Relaxed structures from a DFT study of interstitial Mn in Si2CN4 (Aea2)

They can include metastable forms and reference structures, such as a clean host or a free molecule. Learned potentials proposed many of the starting structures, and made any amorphous part.

A periodic cell (C12MnN48Si24, charge +2, atomic moments summing to 4.6 μB), relaxed in r2SCAN with forces of up to 0.15 eV/Å left:
85
Lattice="10.9346 0 0 5.4673 -6.963 -7.2743 5.4673 6.963 -7.2743" pbc="T T T"
C 10.998 -0.011 -14.294
C 16.36 0.044 -14.344
N 13.701 -1.169 -11.886
N 19.428 -1.155 -11.851
C 13.71 0.023 -11.939
C 19.047 -0.021 -11.9
N 18.573 1.11 -11.894
N 13.88 1.25 -11.932
Mn 16.063 1.334 -11.933
N 15.733 -3.001 -11.375
N 16.422 1.212 -9.804
Si 7.674 -4.163 -9.715
Si 13.169 -4.164 -9.687
Si 10.424 -2.872 -9.707
Si 15.874 -2.804 -9.661
Si 11.498 2.75 -9.704
Si 16.937 2.879 -9.691
Si 8.755 4.108 -9.728
Si 14.198 4.158 -9.68
C 10.99 -0.071 -9.464
C 16.357 0.018 -9.493
N 11.136 1.127 -9.452
N 10.855 -1.268 -9.423
N 16.253 -1.154 -9.287
N 11.621 -3.876 -8.958
N 17.095 -3.789 -8.956
N 8.905 -3.213 -8.959
N 14.347 -3.131 -8.951
N 7.522 3.148 -8.966
N 13.006 3.143 -8.955
N 10.26 3.724 -8.975
N 15.724 3.797 -8.939
Si 6.016 -4.155 -7.274
Si 11.469 -4.112 -7.28
Si 8.744 -2.792 -7.302
Si 14.211 -2.794 -7.267
Si 7.695 2.826 -7.273
Si 13.15 2.829 -7.265
Si 10.406 4.145 -7.325
Si 15.899 4.148 -7.257
N 10.764 5.836 -7.237
C 8.247 0.024 -7.056
N 5.691 -5.78 -6.966
N 8.354 -1.176 -7.042
C 13.647 0.01 -6.979
N 8.137 1.224 -7.015
N 5.385 5.756 -6.999
N 13.832 -1.183 -6.948
N 13.458 1.201 -6.949
N 10.977 -5.72 -6.757
N 7.542 -3.771 -6.541
N 12.994 -3.805 -6.544
N 15.727 -3.186 -6.537
N 10.271 -3.116 -6.526
N 6.172 3.143 -6.53
N 11.646 3.282 -6.521
N 8.899 3.845 -6.535
N 14.375 3.799 -6.524
Si 13.15 -4.157 -4.879
Si 7.714 -4.109 -4.873
Si 4.974 -2.871 -4.858
Si 10.402 -2.659 -4.868
Si 6.028 2.751 -4.856
Si 11.461 2.931 -4.849
Si 8.715 4.149 -4.85
Si 14.25 4.137 -4.847
N 10.82 -1.076 -4.557
C 5.507 -0.071 -4.585
C 10.909 0.131 -4.597
N 5.698 1.119 -4.595
N 10.992 1.329 -4.573
N 5.319 -1.261 -4.511
N 6.192 -3.872 -4.117
N 11.598 -3.74 -4.138
N 3.459 -3.291 -4.113
N 8.915 -3.127 -4.101
N 7.542 3.15 -4.097
N 12.981 3.24 -4.101
N 4.811 3.724 -4.105
C 2.731 -0.035 -2.259
N 2.901 -1.231 -2.227
C 8.241 0.003 -2.151
N 2.558 1.159 -2.237
N 8.335 -1.198 -2.121
N 8.145 1.204 -2.107

A periodic cell (C12MnN48Si24, charge +1, atomic moments summing to 3.9 μB), relaxed in r2SCAN with forces of up to 0.16 eV/Å left:
85
Lattice="10.9346 0 0 5.4673 -6.963 -7.2743 5.4673 6.963 -7.2743" pbc="T T T"
C 16.372 -0.025 -14.38
C 10.892 -0.03 -14.273
N 13.841 -1.16 -12.052
C 19.064 -0.022 -11.867
N 18.903 1.171 -11.876
N 19.211 -1.217 -11.787
C 13.695 0.003 -11.836
N 13.576 1.189 -11.492
Si 7.626 -4.243 -9.702
Si 13.13 -4.064 -9.691
Si 10.328 -2.848 -9.688
Si 15.884 -2.847 -9.7
Si 11.436 2.796 -9.701
Si 16.856 2.796 -9.715
Si 8.657 4.051 -9.694
Si 14.184 4.244 -9.707
N 16.398 -1.214 -9.493
C 16.347 -0.018 -9.518
N 16.174 1.203 -9.489
N 10.561 -1.168 -9.42
C 10.942 -0.033 -9.437
N 11.406 1.101 -9.399
Mn 13.858 1.096 -9.261
N 14.343 -3.064 -8.961
N 7.455 3.026 -8.957
N 12.973 3.217 -8.971
N 17.054 -3.849 -8.931
N 11.61 -3.727 -8.947
N 8.845 -3.289 -8.933
N 10.181 3.674 -8.949
N 15.682 3.808 -8.944
C 13.764 -0.009 -7.451
Si 11.464 -4.155 -7.283
Si 8.679 -2.93 -7.258
Si 14.18 -2.743 -7.257
Si 7.617 2.705 -7.265
Si 13.128 2.862 -7.256
Si 10.352 4.107 -7.289
Si 15.863 4.133 -7.253
Si 5.94 -4.193 -7.245
N 13.619 1.245 -7.22
N 11.124 -5.802 -7.073
N 10.681 5.75 -7.088
N 5.465 -5.788 -6.961
N 8.219 -1.323 -6.99
C 8.107 -0.122 -7.02
N 7.983 1.079 -6.996
N 5.389 5.728 -6.965
N 13.833 -1.129 -6.887
N 7.495 -3.948 -6.498
N 12.967 -3.763 -6.533
N 10.212 -3.231 -6.525
N 15.706 -3.147 -6.519
N 6.105 3.098 -6.521
N 11.602 3.18 -6.532
N 8.85 3.69 -6.54
N 14.329 3.831 -6.511
Si 13.098 -4.157 -4.864
Si 10.369 -2.822 -4.864
Si 11.435 2.8 -4.858
Si 8.712 4.114 -4.886
Si 7.649 -4.179 -4.806
Si 4.904 -2.821 -4.833
Si 5.963 2.794 -4.827
Si 14.154 4.142 -4.825
N 10.75 -1.206 -4.601
C 10.888 -0.01 -4.642
N 11.011 1.189 -4.622
N 5.305 -1.219 -4.482
C 5.464 -0.023 -4.529
N 5.64 1.171 -4.5
N 6.112 -3.842 -4.1
N 11.574 -3.801 -4.107
N 3.389 -3.22 -4.096
N 8.846 -3.151 -4.097
N 12.948 3.133 -4.098
N 7.473 3.237 -4.094
N 4.743 3.779 -4.094
N 10.221 3.791 -4.109
C 2.643 -0.115 -2.169
C 8.209 0.087 -2.172
N 2.488 1.08 -2.198
N 8.082 1.282 -2.151
N 2.787 -1.311 -2.075
N 8.337 -1.115 -2.131

A periodic cell (C12MnN48Si24, charge +1, atomic moments summing to 3.9 μB), relaxed in r2SCAN with forces of up to 0.27 eV/Å left:
85
Lattice="10.9346 0 0 5.4673 -6.963 -7.2743 5.4673 6.963 -7.2743" pbc="T T T"
C 16.381 0.022 -14.381
C 10.982 -0.055 -14.247
N 18.995 1.114 -12.145
C 19.101 -0.059 -11.963
C 13.719 -0.011 -11.85
N 13.559 1.183 -11.851
N 13.876 -1.206 -11.793
N 19.182 -1.254 -11.651
Si 7.653 -4.32 -9.709
Si 13.14 -4.121 -9.69
Si 15.929 -2.889 -9.697
Si 10.364 -2.809 -9.714
Si 16.902 2.656 -9.689
Si 11.499 2.82 -9.689
Si 8.699 4.011 -9.688
Si 14.244 4.167 -9.69
Mn 7.739 -1.195 -9.495
N 10.362 -1.11 -9.468
C 16.884 -0.091 -9.495
C 10.841 0.016 -9.472
N 16.371 1.06 -9.505
N 16.638 -1.357 -9.442
N 11.233 1.147 -9.422
N 11.62 -3.683 -8.953
N 8.817 -3.217 -8.971
N 14.38 -3.15 -8.964
N 17.07 -3.983 -8.943
N 7.523 2.981 -8.937
N 12.988 3.24 -8.945
N 10.23 3.715 -8.943
N 15.741 3.72 -8.949
Si 11.463 -4.116 -7.292
Si 8.713 -2.875 -7.257
Si 14.221 -2.786 -7.288
N 8.252 -1.205 -7.291
Si 13.143 2.844 -7.281
Si 10.392 4.147 -7.279
Si 15.891 4.103 -7.281
Si 5.985 -4.223 -7.238
Si 7.666 2.777 -7.229
N 11.078 -5.745 -7.083
C 13.714 0.037 -7.052
N 10.75 5.789 -7.081
N 13.894 -1.155 -7.027
C 8.179 -0.016 -6.997
N 13.531 1.228 -7.01
N 5.392 5.712 -7.031
N 5.642 -5.824 -6.84
N 8.083 1.159 -6.782
N 7.506 -3.807 -6.505
N 12.969 -3.731 -6.549
N 10.231 -3.169 -6.526
N 15.716 -3.204 -6.523
N 6.138 3.105 -6.508
N 11.627 3.195 -6.526
N 8.875 3.787 -6.524
N 14.352 3.825 -6.519
Si 13.12 -4.174 -4.902
Si 11.455 2.767 -4.868
Si 7.686 -4.168 -4.826
Si 4.925 -2.861 -4.838
Si 10.428 -2.865 -4.83
Si 5.998 2.771 -4.826
Si 8.743 4.133 -4.835
Si 14.186 4.09 -4.841
N 10.874 -1.26 -4.572
N 5.232 -1.224 -4.552
C 10.974 -0.06 -4.632
C 5.421 -0.032 -4.562
N 11.076 1.141 -4.641
N 5.604 1.16 -4.51
N 11.621 -3.893 -4.102
N 6.164 -3.806 -4.091
N 3.42 -3.299 -4.091
N 8.894 -3.165 -4.097
N 12.984 3.086 -4.1
N 7.513 3.166 -4.096
N 10.253 3.728 -4.098
N 4.778 3.778 -4.105
N 8.496 -1.146 -2.156
C 2.732 -0.139 -2.183
C 8.232 0.032 -2.156
N 2.697 1.072 -2.158
N 2.776 -1.34 -2.147
N 7.971 1.211 -2.095

A periodic cell (C12MnN48Si24, atomic moments summing to 3.1 μB), relaxed in r2SCAN with forces of up to 0.28 eV/Å left:
85
Lattice="10.9346 0 0 5.4673 -6.963 -7.2743 5.4673 6.963 -7.2743" pbc="T T T"
C 16.424 -0.048 -14.343
C 10.867 0.016 -14.238
N 13.819 -1.099 -12.028
N 19.221 -1.236 -11.901
C 19.078 -0.041 -11.876
N 18.935 1.156 -11.801
N 13.53 1.261 -11.61
C 13.796 0.012 -11.448
Si 7.627 -4.181 -9.678
Si 13.155 -4.059 -9.7
Si 10.372 -2.839 -9.688
Si 15.899 -2.706 -9.687
Mn 14.16 1.033 -9.683
Si 11.47 2.816 -9.719
Si 16.867 2.82 -9.671
Si 8.712 4.103 -9.679
Si 14.208 4.26 -9.706
C 10.93 -0.014 -9.476
C 15.919 0.032 -9.492
N 11.23 1.159 -9.456
N 10.669 -1.187 -9.431
N 16.437 -1.123 -9.444
N 16.196 1.294 -9.382
N 13.027 3.172 -8.994
N 11.627 -3.76 -8.939
N 17.059 -3.77 -8.937
N 8.875 -3.24 -8.936
N 14.344 -3.062 -8.932
N 7.487 3.123 -8.95
N 10.243 3.73 -8.944
N 15.731 3.939 -8.946
N 13.568 1.119 -7.395
Si 11.46 -4.179 -7.273
Si 5.987 -4.14 -7.266
Si 8.72 -2.846 -7.266
Si 7.665 2.799 -7.262
Si 13.142 2.794 -7.299
Si 10.405 4.102 -7.268
Si 14.191 -2.838 -7.234
Si 15.861 4.174 -7.245
N 11.074 -5.81 -7.063
C 13.66 -0.057 -7.065
N 5.571 -5.756 -7.006
N 8.359 -1.218 -6.998
C 8.183 -0.025 -7.024
N 8.016 1.169 -6.982
N 10.854 5.714 -7.032
N 5.201 5.792 -6.86
N 13.761 -1.224 -6.808
N 7.51 -3.818 -6.504
N 12.982 -3.842 -6.516
N 10.24 -3.211 -6.52
N 15.715 -3.157 -6.505
N 11.634 3.111 -6.532
N 6.155 3.197 -6.517
N 14.353 3.707 -6.511
N 8.897 3.76 -6.517
Si 10.412 -2.811 -4.853
Si 8.741 4.244 -4.852
Si 13.11 -4.183 -4.825
Si 7.671 -4.131 -4.818
Si 4.905 -2.792 -4.83
Si 6.016 2.848 -4.835
Si 11.438 2.819 -4.83
Si 14.175 4.11 -4.839
N 10.853 -1.199 -4.621
C 5.465 0.024 -4.586
C 10.931 0.004 -4.621
N 5.69 1.208 -4.565
N 11.016 1.205 -4.566
N 5.235 -1.16 -4.547
N 11.597 -3.801 -4.083
N 6.142 -3.744 -4.1
N 3.4 -3.208 -4.085
N 8.876 -3.086 -4.106
N 12.973 3.123 -4.091
N 7.517 3.263 -4.094
N 4.76 3.774 -4.09
N 10.256 3.831 -4.092
C 2.689 -0.045 -2.152
C 8.181 0.08 -2.176
N 8.117 1.281 -2.17
N 2.896 -1.234 -2.107
N 8.232 -1.129 -2.121
N 2.477 1.141 -2.141

A periodic cell (C12MnN48Si24, atomic moments summing to 3 μB), relaxed in r2SCAN with forces of up to 0.16 eV/Å left:
85
Lattice="10.9346 0 0 5.4673 -6.963 -7.2743 5.4673 6.963 -7.2743" pbc="T T T"
C 16.423 -0.02 -14.347
C 10.9 0.089 -14.319
N 13.898 -1.143 -11.919
C 13.677 0.042 -11.936
C 19.119 0.027 -11.875
N 13.464 1.228 -11.899
N 19.023 1.227 -11.856
N 19.212 -1.175 -11.826
Si 7.648 -4.127 -9.714
Si 13.125 -4.078 -9.728
Si 10.383 -2.776 -9.713
Si 15.851 -2.8 -9.743
Si 16.893 2.833 -9.691
Si 11.449 2.858 -9.735
Si 8.703 4.175 -9.715
Si 14.172 4.207 -9.731
N 16.252 -1.144 -9.583
N 10.715 -1.146 -9.466
C 10.933 0.039 -9.47
C 16.36 0.041 -9.441
N 11.139 1.226 -9.424
N 16.457 1.236 -9.194
N 11.608 -3.745 -8.975
N 17.071 -3.731 -8.968
N 8.869 -3.158 -8.971
N 14.345 -3.12 -8.976
N 7.489 3.176 -8.974
N 12.955 3.248 -8.979
N 10.217 3.796 -8.974
N 15.698 3.862 -8.979
Si 11.464 -4.144 -7.304
Si 5.943 -4.048 -7.285
Si 8.724 -2.816 -7.292
Si 14.138 -2.709 -7.295
Si 7.646 2.835 -7.3
Si 13.149 2.842 -7.313
Si 10.399 4.134 -7.302
Si 15.84 4.253 -7.305
N 13.568 -1.124 -7.168
N 11.127 -5.79 -7.084
N 13.797 1.287 -7.093
N 5.526 -5.674 -7.03
N 8.413 -1.169 -7.021
C 8.17 0.008 -7.043
C 14.081 0.022 -7.043
N 7.9 1.188 -7.008
N 10.791 5.749 -7.001
N 5.343 5.846 -6.994
N 15.679 -3.048 -6.554
Mn 15.716 1.106 -6.631
N 11.609 3.132 -6.562
N 6.088 3.19 -6.574
N 8.871 3.785 -6.552
N 14.329 3.88 -6.55
N 12.968 -3.766 -6.543
N 7.476 -3.741 -6.548
N 10.223 -3.215 -6.539
C 5.269 0.016 -4.98
Si 7.623 -4.103 -4.872
Si 13.128 -4.124 -4.866
Si 10.39 -2.845 -4.869
Si 4.901 -2.712 -4.861
Si 11.459 2.788 -4.879
Si 5.978 2.874 -4.851
Si 8.733 4.178 -4.883
Si 14.161 4.183 -4.861
N 5.595 1.24 -4.752
N 10.833 -1.236 -4.609
C 10.964 -0.038 -4.64
N 11.096 1.161 -4.604
N 5.301 -1.124 -4.447
N 11.581 -3.854 -4.108
N 6.104 -3.748 -4.138
N 3.376 -3.116 -4.121
N 8.859 -3.144 -4.126
N 12.972 3.165 -4.127
N 7.489 3.255 -4.127
N 4.752 3.836 -4.12
N 10.238 3.771 -4.137
N 8.385 -1.125 -2.181
C 2.68 0.013 -2.167
C 8.202 0.065 -2.244
N 2.525 1.209 -2.155
N 8.037 1.257 -2.244
N 2.821 -1.184 -2.108

A periodic cell (C12MnN48Si24, charge -1, atomic moments summing to 3.6 μB), relaxed in r2SCAN with forces of up to 0.36 eV/Å left:
85
Lattice="10.9346 0 0 5.4673 -6.963 -7.2743 5.4673 6.963 -7.2743" pbc="T T T"
C 10.928 -0.064 -14.28
C 16.398 -0.028 -14.339
N 19.212 -1.345 -11.852
N 13.835 -1.177 -11.869
C 19.074 -0.148 -11.905
C 13.705 0.022 -11.877
N 18.929 1.051 -11.901
N 13.576 1.22 -11.833
Si 7.659 -4.201 -9.675
Si 13.143 -4.129 -9.681
Si 10.382 -2.835 -9.719
Si 15.878 -2.836 -9.687
Si 11.469 2.824 -9.711
Si 16.929 2.783 -9.698
Si 8.729 4.098 -9.737
Si 14.199 4.153 -9.694
N 10.731 -1.191 -9.526
C 10.898 0.005 -9.523
N 11.033 1.202 -9.488
N 16.309 -1.23 -9.38
C 16.459 -0.035 -9.399
N 16.649 1.155 -9.36
N 11.612 -3.77 -8.952
N 8.872 -3.194 -8.953
N 12.957 3.208 -8.955
N 10.236 3.796 -8.96
N 17.074 -3.851 -8.943
N 14.351 -3.149 -8.939
N 7.501 3.212 -8.94
N 15.707 3.743 -8.944
N 13.557 1.023 -7.395
Si 6.009 -4.203 -7.263
Si 11.454 -4.163 -7.28
Si 8.745 -2.825 -7.268
Si 13.138 2.643 -7.309
Si 7.69 2.82 -7.272
Si 10.441 4.098 -7.262
Si 15.841 4.07 -7.259
Si 14.183 -2.798 -7.243
N 11.012 -5.787 -7.056
C 8.234 0 -7.058
N 8.096 1.196 -7.073
N 5.69 -5.843 -6.969
N 8.358 -1.199 -7.006
N 10.837 5.732 -7.022
N 16.168 5.714 -6.978
N 13.821 -1.259 -6.723
C 13.556 0.032 -6.574
N 12.988 -3.883 -6.543
N 7.526 -3.8 -6.526
N 10.262 -3.171 -6.52
N 15.716 -3.248 -6.535
N 6.169 3.144 -6.518
N 11.619 3.079 -6.527
N 14.345 3.646 -6.522
N 8.898 3.799 -6.522
Si 13.108 -4.274 -4.872
Si 4.926 -2.881 -4.875
Si 14.157 3.99 -4.856
Si 7.711 -4.122 -4.843
Si 10.464 -2.76 -4.835
Mn 13.136 -0.784 -4.837
Si 11.388 2.672 -4.838
Si 6.029 2.777 -4.842
Si 8.758 4.155 -4.838
N 5.195 -1.228 -4.574
N 11.092 -1.24 -4.565
C 5.48 -0.053 -4.618
C 11.387 0.047 -4.623
N 5.754 1.12 -4.591
N 10.71 1.145 -4.571
N 11.601 -3.892 -4.11
N 6.175 -3.787 -4.114
N 3.421 -3.317 -4.119
N 8.908 -3.121 -4.106
N 12.964 2.993 -4.095
N 7.523 3.199 -4.086
N 4.758 3.687 -4.104
N 10.277 3.816 -4.099
N 2.827 -1.199 -2.555
C 2.704 -0.014 -2.281
C 8.223 0.018 -2.165
N 8.406 -1.174 -2.131
N 8.024 1.206 -2.118
N 2.606 1.149 -1.962

A periodic cell (C12MnN48Si24, charge +1, atomic moments summing to 3.9 μB), relaxed in r2SCAN with forces of up to 0.12 eV/Å left:
85
Lattice="10.9346 0 0 5.4673 -6.963 -7.2743 5.4673 6.963 -7.2743" pbc="T T T"
C 10.945 -0.005 -14.374
C 16.346 0.014 -14.307
C 13.535 -0.002 -12.316
N 13.674 -1.258 -12.091
N 19.308 -1.107 -11.851
C 19.178 0.094 -11.887
N 19.056 1.293 -11.869
N 13.471 1.116 -11.745
Si 13.139 -4.15 -9.689
Si 7.645 -4.138 -9.748
Si 10.393 -2.814 -9.693
Si 15.861 -2.819 -9.717
Si 11.458 2.803 -9.7
Si 16.915 2.8 -9.727
Si 8.704 4.149 -9.669
Si 14.194 4.147 -9.725
N 16.303 -1.215 -9.461
C 16.402 -0.014 -9.5
N 16.514 1.185 -9.476
N 10.706 -1.188 -9.371
C 10.896 0.004 -9.398
N 11.069 1.197 -9.349
N 11.617 -3.788 -8.953
N 17.067 -3.824 -8.972
N 8.884 -3.258 -8.959
N 14.344 -3.143 -8.958
N 7.508 3.118 -8.963
N 12.969 3.204 -8.96
N 10.241 3.811 -8.965
N 15.714 3.783 -8.967
Si 5.948 -4.14 -7.286
Si 11.491 -4.134 -7.276
Si 8.693 -2.917 -7.283
Si 14.204 -2.741 -7.285
Si 7.638 2.699 -7.295
Si 13.162 2.892 -7.284
Si 10.386 4.148 -7.294
Si 15.902 4.144 -7.3
N 5.434 -5.772 -7.071
N 5.644 5.736 -7.074
N 11.253 -5.812 -7.007
N 8.279 -1.3 -7.004
N 13.881 -1.102 -7.043
C 8.153 -0.105 -7.034
C 13.71 0.091 -7.03
N 8.025 1.097 -7.001
N 10.415 5.843 -7.005
N 13.547 1.285 -6.95
Mn 7.966 5.851 -6.852
N 8.851 3.727 -6.56
N 7.487 -3.918 -6.546
N 12.978 -3.692 -6.526
N 10.212 -3.25 -6.537
N 15.71 -3.14 -6.52
N 6.142 3.132 -6.531
N 11.64 3.272 -6.538
N 14.369 3.909 -6.545
Si 13.137 -4.06 -4.852
Si 10.367 -2.823 -4.873
Si 11.469 2.842 -4.878
Si 14.207 4.231 -4.854
Si 7.65 -4.234 -4.841
Si 4.945 -2.794 -4.832
Si 5.968 2.81 -4.839
Si 8.703 4.091 -4.844
N 10.719 -1.177 -4.673
C 10.918 0.013 -4.695
N 11.119 1.205 -4.667
N 5.397 -1.194 -4.55
C 5.465 0.009 -4.582
N 5.529 1.212 -4.54
N 6.123 -3.83 -4.109
N 11.61 -3.753 -4.112
N 8.857 -3.199 -4.123
N 3.391 -3.052 -4.086
N 7.5 3.126 -4.1
N 12.974 3.245 -4.129
N 4.784 3.838 -4.11
N 10.229 3.78 -4.119
N 2.522 1.137 -2.367
N 8.401 -1.182 -2.168
C 2.661 -0.029 -2.155
C 8.234 0.011 -2.18
N 8.08 1.206 -2.119
N 2.772 -1.215 -1.813

A periodic cell (C12MnN48Si24, charge -1, atomic moments summing to 3.6 μB), relaxed in r2SCAN with forces of up to 0.24 eV/Å left:
85
Lattice="10.9346 0 0 5.4673 -6.963 -7.2743 5.4673 6.963 -7.2743" pbc="T T T"
C 11.394 0.065 -14.352
C 16.437 -0.039 -14.306
C 13.498 0.066 -12.392
N 13.693 -1.196 -12.3
C 19.173 0.072 -11.855
N 19.3 -1.129 -11.822
N 19.038 1.271 -11.812
N 13.52 1.139 -11.718
Si 7.651 -4.222 -9.717
Si 13.148 -4.123 -9.701
Si 10.386 -2.842 -9.679
Si 15.878 -2.813 -9.705
Si 11.477 2.797 -9.696
Si 16.92 2.828 -9.704
Si 14.207 4.156 -9.708
Si 8.711 4.188 -9.639
C 16.377 0.012 -9.489
N 16.494 1.211 -9.473
N 10.724 -1.207 -9.388
N 16.261 -1.187 -9.443
C 10.924 -0.016 -9.411
N 11.113 1.175 -9.36
N 17.076 -3.799 -8.959
N 7.521 3.109 -8.963
N 10.256 3.776 -8.96
N 15.723 3.813 -8.952
N 11.629 -3.794 -8.939
N 8.88 -3.26 -8.944
N 14.354 -3.142 -8.947
N 12.986 3.2 -8.944
Si 5.923 -4.231 -7.276
Si 11.5 -4.166 -7.264
Si 8.701 -2.927 -7.268
Si 14.217 -2.774 -7.265
Si 7.636 2.72 -7.289
Si 13.19 2.876 -7.266
Si 10.405 4.097 -7.286
Si 15.941 4.234 -7.277
N 16.231 -5.783 -7.07
N 5.667 5.751 -7.05
N 11.249 -5.829 -7.021
N 8.355 -1.292 -6.987
N 13.834 -1.14 -7.028
C 8.142 -0.109 -7.047
C 13.721 0.061 -7.031
N 7.922 1.076 -7.05
N 13.61 1.262 -6.974
N 10.677 5.751 -6.984
Mn 7.773 6.243 -7.046
N 7.482 -3.896 -6.538
N 12.988 -3.727 -6.505
N 10.23 -3.265 -6.522
N 15.729 -3.123 -6.515
N 6.135 3.12 -6.524
N 11.654 3.192 -6.531
N 8.909 3.635 -6.548
N 14.383 3.896 -6.533
Si 10.373 -2.826 -4.862
Si 11.465 2.842 -4.854
Si 8.706 4.158 -4.902
Si 7.657 -4.228 -4.845
Si 13.158 -4.075 -4.825
Si 4.951 -2.791 -4.833
Si 5.989 2.834 -4.838
Si 14.197 4.205 -4.845
N 10.728 -1.177 -4.677
C 10.896 0.018 -4.667
C 5.512 0.015 -4.561
N 11.051 1.215 -4.619
N 5.401 -1.185 -4.545
N 5.643 1.213 -4.514
N 6.137 -3.813 -4.096
N 11.623 -3.746 -4.1
N 8.863 -3.188 -4.11
N 3.407 -3.058 -4.069
N 7.506 3.22 -4.094
N 12.971 3.222 -4.107
N 4.771 3.81 -4.093
N 10.227 3.824 -4.122
N 2.563 1.099 -2.396
N 8.373 -1.176 -2.169
C 8.233 0.022 -2.215
N 8.081 1.217 -2.219
N 2.821 -1.231 -1.768
C 2.582 0.031 -1.729

A periodic cell (C12MnN48Si24, atomic moments summing to 3.1 μB), relaxed in r2SCAN with forces of up to 0.36 eV/Å left:
85
Lattice="10.9346 0 0 5.4673 -6.963 -7.2743 5.4673 6.963 -7.2743" pbc="T T T"
C 11.403 -0.034 -14.354
C 16.387 0.025 -14.333
N 13.744 -1.115 -12.259
C 19.141 0.039 -11.892
C 13.655 0.06 -11.924
N 18.97 1.233 -11.87
N 19.301 -1.156 -11.846
N 13.554 1.227 -11.661
Si 7.65 -4.235 -9.713
Si 13.146 -4.103 -9.704
Si 10.374 -2.839 -9.698
Si 15.887 -2.817 -9.692
Si 11.476 2.802 -9.691
Si 16.913 2.814 -9.716
Si 8.715 4.139 -9.682
Si 14.209 4.189 -9.688
C 16.391 0 -9.484
N 16.47 1.203 -9.478
N 10.706 -1.2 -9.43
N 16.301 -1.201 -9.436
C 10.916 -0.013 -9.449
N 11.128 1.174 -9.407
N 11.627 -3.77 -8.951
N 17.068 -3.831 -8.952
N 8.873 -3.25 -8.956
N 14.351 -3.122 -8.953
N 7.514 3.089 -8.97
N 10.247 3.764 -8.96
N 15.722 3.802 -8.95
N 12.984 3.212 -8.948
Si 5.959 -4.258 -7.272
Si 11.481 -4.115 -7.274
Si 8.697 -2.894 -7.286
Si 14.232 -2.777 -7.267
Si 7.645 2.709 -7.294
Si 13.143 2.864 -7.268
Si 15.918 4.145 -7.265
Si 10.382 4.157 -7.303
Mn 7.699 5.935 -7.266
N 5.419 -5.84 -7.031
N 11.19 -5.768 -7.008
N 8.263 -1.273 -7.024
N 13.922 -1.134 -7.008
C 8.206 -0.072 -7.034
C 13.698 0.051 -7.017
N 8.159 1.138 -6.981
N 13.477 1.237 -6.969
N 5.655 5.669 -6.978
N 10.608 5.817 -7.045
N 8.826 3.795 -6.578
N 7.514 -3.9 -6.521
N 12.979 -3.711 -6.527
N 10.224 -3.195 -6.529
N 15.732 -3.192 -6.528
N 6.123 3.032 -6.532
N 11.615 3.246 -6.531
N 14.366 3.846 -6.535
Si 13.136 -4.103 -4.856
Si 4.937 -2.817 -4.858
Si 10.393 -2.78 -4.862
Si 11.452 2.867 -4.856
Si 8.715 4.175 -4.885
Si 7.663 -4.121 -4.822
Si 5.991 2.793 -4.83
Si 14.189 4.176 -4.849
C 10.898 0.053 -4.658
N 5.351 -1.199 -4.612
N 10.771 -1.147 -4.65
C 5.517 -0.008 -4.555
N 11.007 1.254 -4.622
N 5.708 1.179 -4.437
N 6.139 -3.799 -4.092
N 11.614 -3.747 -4.108
N 3.413 -3.134 -4.093
N 8.874 -3.121 -4.103
N 12.96 3.212 -4.104
N 7.502 3.26 -4.102
N 4.766 3.777 -4.107
N 10.223 3.855 -4.12
N 2.576 1.108 -2.34
C 8.242 0.047 -2.188
N 8.094 1.242 -2.215
N 8.385 -1.149 -2.114
N 2.836 -1.257 -1.927
C 2.594 -0.003 -1.76

A periodic cell (C12MnN48Si24, atomic moments summing to 3.2 μB), relaxed in r2SCAN with forces of up to 0.18 eV/Å left:
85
Lattice="10.9346 0 0 5.4673 -6.963 -7.2743 5.4673 6.963 -7.2743" pbc="T T T"
C 10.896 0.021 -14.348
C 16.433 -0.025 -14.318
C 13.564 0.073 -12.461
N 13.704 -1.194 -12.257
C 19.152 0.06 -11.878
N 19.054 1.264 -11.86
N 19.254 -1.144 -11.84
N 13.472 1.143 -11.795
Si 7.65 -4.239 -9.703
Si 13.136 -4.13 -9.712
Si 10.38 -2.833 -9.699
Si 15.859 -2.812 -9.719
Si 11.462 2.794 -9.716
Si 16.912 2.812 -9.719
Si 8.702 4.185 -9.657
Si 14.189 4.151 -9.723
N 16.254 -1.192 -9.466
C 16.365 0.007 -9.491
N 16.48 1.205 -9.45
N 10.744 -1.208 -9.405
C 10.927 -0.016 -9.431
N 11.099 1.177 -9.382
N 11.614 -3.801 -8.961
N 17.057 -3.8 -8.974
N 8.873 -3.242 -8.969
N 14.339 -3.143 -8.96
N 7.509 3.108 -8.973
N 12.97 3.198 -8.957
N 10.244 3.775 -8.973
N 15.712 3.806 -8.964
Si 11.489 -4.157 -7.283
Si 5.942 -4.132 -7.295
Si 8.702 -2.904 -7.297
Si 14.193 -2.766 -7.283
Si 7.64 2.723 -7.302
Si 13.159 2.863 -7.282
Si 10.411 4.105 -7.306
Si 15.875 4.163 -7.29
N 11.269 -5.827 -7.02
N 5.412 -5.742 -7.04
N 8.341 -1.269 -7.027
N 13.831 -1.136 -7.04
C 8.174 -0.079 -7.033
C 13.701 0.061 -7.04
N 8.011 1.118 -6.974
N 13.578 1.259 -6.976
N 5.517 5.764 -7.046
N 10.615 5.774 -7.006
Mn 8.08 5.919 -7.019
N 7.471 -3.856 -6.551
N 8.869 3.73 -6.576
N 12.977 -3.725 -6.521
N 10.216 -3.263 -6.54
N 15.701 -3.129 -6.52
N 6.14 3.161 -6.543
N 11.634 3.195 -6.533
N 14.348 3.882 -6.53
Si 7.65 -4.209 -4.861
Si 10.37 -2.834 -4.877
Si 5.977 2.834 -4.854
Si 11.456 2.823 -4.856
Si 8.707 4.153 -4.881
Si 13.143 -4.081 -4.842
Si 4.933 -2.787 -4.833
Si 14.171 4.187 -4.833
N 10.733 -1.192 -4.677
C 10.895 0.003 -4.672
N 5.382 -1.181 -4.565
C 5.484 0.02 -4.59
N 5.605 1.219 -4.553
N 11.038 1.202 -4.625
N 6.126 -3.81 -4.117
N 11.608 -3.769 -4.112
N 8.859 -3.19 -4.121
N 3.388 -3.06 -4.084
N 7.496 3.204 -4.111
N 12.963 3.186 -4.102
N 4.767 3.819 -4.115
N 10.226 3.812 -4.129
N 2.502 1.092 -2.258
N 8.367 -1.179 -2.18
C 8.222 0.018 -2.219
N 8.084 1.215 -2.196
N 2.816 -1.244 -1.753
C 2.634 0.029 -1.598
